[GW (G0W0@r2SCAN)] ilmenite-type ZnSnO3 (space group R-3), W substituting for Zn, 1 in 8: calculated widest gap near the Fermi level = 1.843 eV, calculated gap between filled and empty levels = 1.051 eV [experiment: undoped ZnSnO3 (R-3): band gap 3.7 eV (powder, optical absorption)]
[GGA-PBEsol] AgMnInTe3 (space group #1): calculated widest gap near the Fermi level = 0.580 eV, calculated gap between filled and empty levels = 0.580 eV
[HSEsol] Al6N5P (space group #157), P-site C (CP), site fraction 1/6: calculated widest gap near the Fermi level = 3.302 eV, calculated gap between filled and empty levels = 1.007 eV, net spin moment of the cell = 1 μB, largest spin moment on one atom = 0.356 μB
[HSE] RaCd2Sb2 (space group P-3m1), Au substituting for Cd, 1 in 12: calculated widest gap near the Fermi level = 0.251 eV, calculated gap between filled and empty levels = 0.000 eV
[HSE] Zn3Mo2O9 (space group #11), O-site P (PO) (site 5 of 7), site fraction 1/36: calculated widest gap near the Fermi level = 1.668 eV, calculated gap between filled and empty levels = 1.668 eV, net spin moment of the cell = 1 μB, largest spin moment on one atom = 0.430 μB
[TM] KP (space group P212121), Te substituting for P (6-fold site), 1 in 16: calculated widest gap near the Fermi level = 0.462 eV, calculated gap between filled and empty levels = 0.462 eV
[HSE] Cd3HgS2Se2 (space group #160): calculated widest gap near the Fermi level = 1.128 eV, calculated gap between filled and empty levels = 1.128 eV
[HSE] W2Mo2STe7 (space group #156), neutral missing Te atom (VTe) (site 5 of 7), cell size N_atoms = 36: calculated widest gap near the Fermi level = 0.328 eV, calculated gap between filled and empty levels = 0.328 eV, net spin moment of the cell = 2 μB, largest spin moment on one atom = 0.703 μB
[r²SCAN] Pb2SeTe (space group #129): calculated widest gap near the Fermi level = 0.700 eV, calculated gap between filled and empty levels = 0.700 eV [experiment: PbSe0.5Te0.5 (alloy, Fm-3m): band gap 0.3 eV (300 K, optical gap)]
[LDA] chalcopyrite cadmium tin phosphide (space group #122): calculated widest gap near the Fermi level = 0.330 eV, calculated gap between filled and empty levels = 0.330 eV [experiment: band gap 1.2 eV]
[HSE] Cu2HgSiSe4 (space group I-42m): calculated widest gap near the Fermi level = 0.928 eV, calculated gap between filled and empty levels = 0.928 eV
[HSE] Ir8SnP23 (space group Pm): calculated widest gap near the Fermi level = 0.447 eV, calculated gap between filled and empty levels = 0.000 eV
[HSE] In7P4As3 (space group #8), neutral As on the In site (AsIn) (site 4 of 7), cell size N_atoms = 42: calculated widest gap near the Fermi level = 0.606 eV, calculated gap between filled and empty levels = 0.606 eV
[HSE12] TiSnS2Se2 (space group P3m1), P substituting for Se (site 3 of 4), 1 in 16: calculated widest gap near the Fermi level = 0.452 eV, calculated gap between filled and empty levels = 0.000 eV
[CAM-B3LYP] W3MoS8 (space group #187), neutral S on the Mo site (SMo), cell size N_atoms = 48 (remark: doubtful): calculated widest gap near the Fermi level = 3.188 eV [experiment: Mo0.25W0.75S2 (alloy, P63/mmc): band gap 2.27 eV (1 layer, 300 K, scanning tunnelling spectroscopy)]
[RS-DDH] CsReF8 (cesium octafluororhenate(VII)) (space group #129): calculated widest gap near the Fermi level = 6.385 eV, calculated gap between filled and empty levels = 6.385 eV
[LDA] La3Y2LuO9 (space group P3m1): calculated widest gap near the Fermi level = 1.672 eV, calculated gap between filled and empty levels = 1.672 eV
[HSE] BaSr3S4 (space group P4/mmm): calculated widest gap near the Fermi level = 3.301 eV, calculated gap between filled and empty levels = 3.301 eV
[r2SCAN+rVV10] alpha-vanadium(V) oxide, vanadium-site Ir (Ir(V)), site fraction 1/8: calculated widest gap near the Fermi level = 0.682 eV, calculated gap between filled and empty levels = 0.682 eV [experiment: undoped V2O5 (Pmmn): band gap 2.3 eV]
[r2SCAN+D4] SrB2S4 (space group #9), S-site Cl (ClS) (site 2 of 4), site fraction 1/24: calculated widest gap near the Fermi level = 2.021 eV, calculated gap between filled and empty levels = 0.638 eV
[r²SCAN] Y2Sc3InN6 (space group #6), neutral In on the Sc site (InSc) (site 2 of 3), cell size N_atoms = 24: calculated widest gap near the Fermi level = 1.175 eV, calculated gap between filled and empty levels = 1.175 eV
[r²SCAN] CdHg2ZnTe4 (space group #115), neutral missing Te atom (VTe) (next to 2 Cd and 2 Hg), cell size N_atoms = 32: calculated widest gap near the Fermi level = 0.671 eV, calculated gap between filled and empty levels = 0.671 eV
[r2SCAN0] In8P3As5 (space group #160): calculated widest gap near the Fermi level = 1.518 eV, calculated gap between filled and empty levels = 1.518 eV
[r2SCAN+D3(BJ)-ATM] beta-cristobalite silica (space group #122), Si-site Nb (NbSi), site fraction 1/16: calculated widest gap near the Fermi level = 4.515 eV, calculated gap between filled and empty levels = 0.929 eV [experiment: undoped SiO2 (amorphous, fused silica): band gap 9.0 eV (298 K)]
[SCAN+rVV10] Sn5S8Se2 (space group P-3m1): calculated widest gap near the Fermi level = 1.065 eV, calculated gap between filled and empty levels = 1.065 eV [experiment: SnS1.6Se0.4 (alloy, P-3m1): optical gap 1.9 eV (300 K, piezoreflectance)]
[AK13] NaAg3S2 (space group Fd-3m): calculated widest gap near the Fermi level = 2.259 eV, calculated gap between filled and empty levels = 2.259 eV
[PBEsol+D3(BJ)] CuBiO2 (space group Immm): calculated widest gap near the Fermi level = 0.883 eV, calculated gap between filled and empty levels = 0.883 eV
[evGW0@PBEsol] In3Al2P5 (space group #8): calculated widest gap near the Fermi level = 1.964 eV, calculated gap between filled and empty levels = 1.964 eV [experiment: In3Al2P5 (alloy, P63mc): band gap 2.23 eV (nanostructure, 300 K, photoluminescence)]
[r2SCAN+D3(BJ)-ATM] LaVO4 (space group P21/c), P substituting for V, 12.5% P: calculated widest gap near the Fermi level = 3.893 eV, calculated gap between filled and empty levels = 3.893 eV [experiment: undoped LaVO4 (monoclinic monazite, P21/c): band gap 3.5 eV (powder)]
[LDA] Ag2ZnSiTe4 (space group #82), Si-site Bi (BiSi), site fraction 1/5: calculated widest gap near the Fermi level = 0.562 eV, calculated gap between filled and empty levels = 0.000 eV
[HSE] TlCr5S8 (space group C2/m) (remark: not the ground state): calculated widest gap near the Fermi level = 1.656 eV, calculated gap between filled and empty levels = 1.656 eV, largest spin moment on one atom = 2.981 μB
[B3LYP] Hf5ZrN4O6 (space group Cm), neutral Hf vacancy (site 3 of 5), 32-atom cell: calculated widest gap near the Fermi level = 2.793 eV, calculated gap between filled and empty levels = 1.159 eV, net spin moment of the cell = 4 μB, largest spin moment on one atom = 1.138 μB